{"formula": "HfPbO3", "sg": "Pnma", "case": "(001) slab, 8.7 Å slab", "xc": "LDA", "electron affinity χ [eV]": 3.67}
{"formula": "β-BiKS2", "xc": "GGA-PBE", "average volume per atom [Å³/atom]": 27.9, "lab value": "volume 27.18 Å³/atom (293 K, diffraction)"}
{"formula": "CoNiB", "sg": "Fmmm", "xc": "GGA-PBEsol", "cell parameter a [Å]": 4.151, "cell length b [Å]": 6.936, "c-axis lattice parameter [Å]": 6.988, "theoretical density [g/cm^3]": 8.480, "average nearest-neighbor distance [Å]": 2.097, "average distance between Ni and its 15 nearest neighbours [Å]": 2.431}
{"formula": "ordered Mg0.8Zn0.2O", "sg": "R-3m", "case": "substitutional fluorine impurity at the oxygen site (site 3 of 3), substituted fraction x = 1/20", "xc": "SevenNet-l3i5 (machine-learned potential)", "energy of substitution [eV]": 0.78}
{"formula": "AlGa3GeO8", "sg": "Cm", "case": "neutral hydrogen in an interstitial position, 26 atoms per supercell", "xc": "GGA-PBEsol", "maximum atomic displacement in the host lattice [Å]": 0.202}
{"formula": "EuO", "sg": "Fm-3m", "xc": "HSE", "largest atomic spin magnetic moment [μ_B]": 6.752, "lab value": "ordered moment 6.9 μB (rock salt, for Eu)"}
{"formula": "w-AlN", "case": "(10-10) slab, 16.2 Å slab", "xc": "GGA-PBE", "electron affinity χ [eV]": 2.88, "lab value": "AlN (P63mc): electron affinity 1.9 eV"}
{"formula": "CdBaSbF", "sg": "P4/nmm", "case": "(100) slab, 7.0 Å slab", "xc": "PBE+D3(BJ)", "ionisation energy [eV]": 3.23}
{"formula": "K3Cl2Br", "sg": "P-6m2", "case": "neutral bromine self-interstitial, 24 atoms per supercell", "xc": "PW91", "remark": "doubtful", "net spin magnetization integrated over the cell [μ_B]": 0.333, "largest atomic spin magnetic moment [μ_B]": 0.075}
{"formula": "HfZrTiN3", "sg": "Imm2", "xc": "PET-MAD-S 1.6 (machine-learned potential)", "average volume per atom [Å³/atom]": 11.2}
{"formula": "GeSiN2O", "sg": "P2_1", "case": "(100) slab, 19.2 Å slab", "xc": "HSE03", "calculated bandgap energy [eV]": 4.19}
{"formula": "SiP", "case": "neutral silicon antisite on the phosphorus site (site 3 of 3) in a sheet, 36 atoms per supercell", "xc": "HSE06@PBE", "remark": "doubtful", "calculated max. energy gap near EF [eV]": 1.032}
{"formula": "GaIn2As3", "sg": "Imm2", "xc": "GGA-PBEsol", "average volume per atom [Å³/atom]": 26.3}
{"formula": "GaSe", "sg": "P-6m2", "case": "free-standing 2D crystal, N = 4 layers", "xc": "HSE06@PBE", "ionisation energy [eV]": 5.57, "lab value": "GaSe (P-6m2): ionisation energy 5.4 eV (ultraviolet photoemission in ultrahigh vacuum)"}
{"formula": "HfSiO4", "sg": "Cmmm", "case": "(010) slab, 9.8 Å slab", "xc": "LDA", "remark": "doubtful: it includes the strain energy of another functional's geometry", "γ_surf [J m-2]": 1.84}
{"formula": "Al4C3", "sg": "C2/m", "case": "neutral aluminum vacancy defect (site 2 of 2), 28-atom supercell at +1.2% (11-20) epitaxial strain", "xc": "LDA", "remark": "doubtful", "net spin magnetization integrated over the cell [μ_B]": 0.206, "largest atomic spin magnetic moment [μ_B]": 0.151}